First-principles data

TaHfSi in Ima2 | PET-OMAD-S (machine-learned potential) | average volume per atom: 16.9 A^3/atom
BiAuS₂ in Amm2 | PBEsol | average volume per atom: 21.3 A^3/atom
BeNaSb in P6₃/mmc | PBEsol+D3 | average volume per atom: 21.9 A^3/atom; vs measured: volume 23.10 Å³/atom (diffraction)
spinel Ga₂MnO₄ | PBEsol | average volume per atom: 10.7 A^3/atom
Mn2Fe3 in Fmmm, -1.2% uniaxial strain along [010] | PBEsol | average volume per atom: 10.7 A^3/atom
Nb₄CN₃ in Cmmm | SevenNet-0 (machine-learned potential) | average volume per atom: 11.2 A^3/atom
Cd2Zn3S3Te2 in R3m, +0.5% biaxial strain in the (11-20) plane | Stillinger-Weber (force field) | average volume per atom: 25.1 A^3/atom
Zn₂SeTe in P3m1 | SevenNet-l3i5 (machine-learned potential) | average volume per atom: 26.7 A^3/atom